- PbCd2ZnSe4 (Pm), +1.2% biaxial strain parallel to (001): PBEsol lowest optical phonon at the zone centre (negative if imaginary) 19.11 cm⁻¹
- Ga2BP3 (Cmc2_1): PBEsol+D3 formation energy -0.3 eV/atom
- FeNi2Ge (Fm-3m): r2SCAN (remark: without LO-TO splitting) highest zone-center phonon 233 cm-1
- B3 AlP: PBEsol theoretical band gap 1.4 eV [measured: band gap 2.45 eV (300 K, indirect absorption edge)]
- HfTiTe4 (P2/m), 4.5 GPa: r2SCAN+D3(BJ) theoretical band gap 0.0 eV
- MgAg2SiS4 (I-42m): PET-OMat-S+D3(BJ) (machine-learned potential) bulk modulus 65 GPa
- TiRu2Pt2Al3 (P4mm): r2SCAN density of states within about 0.2 eV of the Fermi level 0.272 states/eV per atom
- Ge3Si5 (R3m): HSE12s theoretical smallest direct gap 1.528 eV
- NaCuHgSnSe4 (I-4): SevenNet-0 (machine-learned potential) volume 29 Å³/atom
- VTiSiC3 (P3m1): LDA density of states within about 0.2 eV of the Fermi level 0.442 states/eV per atom
- TlInSeI6 (I-4): r2SCAN density 5.467 g/cm³, mean distance to the nearest neighbour 3.012 Å, lattice constant a 7.691 Å, lattice constant c 11.91 Å, mean distance from the I site to its first shell of neighbours 2.829 Å
- AgHg2GaSe4 (I-42m): HSE06 theoretical smallest direct gap 0.561 eV, hole mass (harmonic mean over directions) 0.173 m_e
- GaO (P6_3mc): RPA@r2SCAN formation energy -1.1 eV/atom
- RbMgSbCl6 (P312): HSE06 theoretical smallest direct gap 4.424 eV
- CuSnS3 (R-3), -0.75% strain applied along the [0001] axis: rSCAN density of states within about 0.2 eV of the Fermi level 0.670 states/eV per atom
- Hf2CSb (R-3m): PBEsol formation energy -0.8 eV/atom
- HfZrHgIn (I4/mmm), 15 GPa: r2SCAN volume 19 Å³/atom
- Ga5P3Se3 (Pmm2): PET-OMAD-S (machine-learned potential) formation energy -0.5 eV/atom
- BaSrIn2 (P4/mmm): r2SCAN resistivity times mean free path, ρλ (in the basal plane) 14.85 10⁻¹⁶ Ω m², resistivity times mean free path, ρλ (along c) 46.36 10⁻¹⁶ Ω m²
- In6AlP5As2 (R3m): HSE12 theoretical smallest direct gap 1.430 eV
- TiNbMoAl5 (P4/mmm): PET-OMat-S (machine-learned potential) shear modulus (Hill average) 57.89 GPa, Young's modulus (Hill average) 149.9 GPa, elastic constant C11 168.4 GPa, elastic constant C12 132.6 GPa, elastic constant C13 79.11 GPa, elastic constant C33 181.8 GPa
- Ga6AsP3Sb2 (P1): LDA hole mass (harmonic mean over directions) 0.089 m_e
- In3AlPAs3 (P3m1): HSE06 (remark: doubtful: it includes the strain energy of another functional's geometry) formation energy -0.4 eV/atom
- In2MnMgF6 (Fm-3m): r2SCAN largest spin moment on one atom 4.452 μB
- In4AlP3Sb2 (Imm2), keeping the In4AlAs3Sb2 lattice: PET-OMat-S (machine-learned potential) lowest optical phonon at the zone centre (negative if imaginary) 39.41 cm⁻¹
- BaSr (Pm-3m): BLYP volume 56 Å³/atom
- SiGe (Amm2): GFN1-xTB (tight binding) (remark: without LO-TO splitting) highest zone-center phonon 430 cm-1 [measured: Si0.5Ge0.5 (diamond-type random alloy, Fd-3m): highest zone-centre phonon 490 cm⁻¹ (film, 300 K, Raman scattering)]
- Hf2InB2 (Cmmm): HSE06 formation energy -0.7 eV/atom
- WSSe (P3m1): GFN1-xTB (tight binding) (remark: doubtful: it relaxed to a cell whose proportions differ from the given one's by over 8%) lowest optical phonon at the zone centre (negative if imaginary) 15.53 cm⁻¹
- BaZrF6 (Fm-3m), keeping the SrZrF6 lattice: GW (G0W0 from r2SCAN) theoretical band gap 10.7 eV
- CsScCdF6 (P312): PET-MAD-S 1.6 (machine-learned potential) lowest optical phonon at the zone centre (negative if imaginary) 61.03 cm⁻¹
- RuNiAl2 (Fm-3m): r2SCAN density of states within about 0.2 eV of the Fermi level 0.378 states/eV per atom, mean Fermi velocity 4.478 10⁵ m/s, Drude plasma energy (mean over directions) 4.860 eV, resistivity times mean free path, ρλ (mean over directions) 13.30 10⁻¹⁶ Ω m²